formula	symmetry	functional	remark	result	measured
Y2CoRuGa	Imm2	DFT (r2SCAN)	-	number of electrons in occupied 4s states per Ga atom 1.2; occupied Ga 4s band center relative to the Fermi level -6.92 eV; number of electrons in occupied 4p states per Ga atom 2.4; occupied Ga 4p band center relative to the Fermi level -2.68 eV	-
CaV(BO3)2	P-1, triclinic	r²SCAN+U	-	dE_g/dP -2.8 meV/GPa; computed change in band gap per unit volumetric strain 0.35 eV; computed slope of the minimum direct gap vs. ln(V/V0) -0.13 eV; fractional change in magnetic moment per fractional change in volume 0.42; bulk modulus 125 GPa	-
NbFeNiRu	Pmmm, orthorhombic	DFT (r2SCAN)	-	bare plasma frequency ωpl 4.91 eV; rms band velocity at the Fermi level 4.99 ×10⁵ m/s; ρλ 10.9 ×10⁻¹⁶ Ω m²; minimum unscreened plasma frequency 4.61 eV; ωp,max 5.11 eV; ρλ along the most favorable axis 9.99 ×10⁻¹⁶ Ω m²	-
ZrNbNi6	P-6m2, hexagonal	DFT (r2SCAN)	-	zirconium electric field gradient (Vzz) -4.95 ×10²¹ V/m²; asymmetry parameter of the electric field gradient at Zr 0.00; Zr quadrupolar coupling constant CQ (absolute value) 21.1 MHz; position of the highest-frequency peak in the zirconium NQR spectrum 6.32 MHz; niobium electric field gradient (Vzz) -6.02 ×10²¹ V/m²; asymmetry parameter of the electric field gradient at Nb 0.00	-
Rb2TeI2Br4	I4/m, tetragonal	r²SCAN+rVV10	-	valence-band separation Ev1 − Ev2 0.71 eV	-
Er2Ti2O7	Fd-3m	DFT (r2SCAN)	-	bulk modulus K 211 GPa	bulk modulus = 220 GPa (cubic pyrochlore, powder, high-pressure XRD equation of state)
CsFe2PuCl8	C2, monoclinic	r²SCAN+U+rVV10 shifted to the HSE06 gap	-	threshold energy for direct absorption of 1 per micrometer 3.62 eV; computed absorption onset energy minus bandgap 0.65 eV; threshold energy for direct absorption of 10 per micrometer 5.93 eV; α at 589 nm (direct transitions only) 0.00 per μm; ideal solar cell efficiency η (thickness L = 0.5 μm, direct absorption) 1.1 %	-
Y4NSe2S	P2/m, monoclinic	DFT (r2SCAN)	-	S quadrupolar coupling constant CQ (absolute value) 1.86 MHz; position of the highest-frequency peak in the sulfur NQR spectrum 1.03 MHz	-
Mg6Ag5In	Immm, orthorhombic	DFT (r2SCAN)	-	shear modulus of elasticity 27.5 GPa; elastic modulus 72.4 GPa; Poisson ratio 0.32; density 5.93 g/cm^3; bulk modulus 66.1 GPa; universal anisotropy index A^U 5.0	-
Ba2VN3	Cmce, orthorhombic	DFT (r2SCAN)	-	nearest-neighbour bond length d(V–N) 1.76 angstrom; nearest-neighbour bond length d(Ba–N) 2.80 angstrom	-
Rb2AgPSe4	P-1, triclinic	r²SCAN+rVV10	-	me* (DOS) 0.55 m_0; effective density of states in the conduction band at 300 K 1e+19 cm⁻³; CB1–CB2 separation 0.28 eV; mh 1.6 m_0; hole density-of-states effective mass 2.5 m_0; VB effective density of states at 300 K 1e+20 cm⁻³	-
Cs4Au2BiSb	Amm2	r²SCAN+rVV10	-	electron effective mass m* 0.72 m_0	-
Mg8InBi6	R-3, rhombohedral	r²SCAN+rVV10	-	atomic volume 28.2 Å³ per atom	-
Rb3Sr3IO8	R-3m, rhombohedral	hybrid DFT (HSE06)	-	computed VBM–CBM gap 1.79 eV	-
rhombohedral ErOF	-	hybrid DFT (HSE06)	4f levels left out	computed VBM–CBM gap 6.87 eV	-
Rb2NaCrCl6	Fm-3m	r²SCAN+U+rVV10	-	computed VBM–CBM gap 2.82 eV	-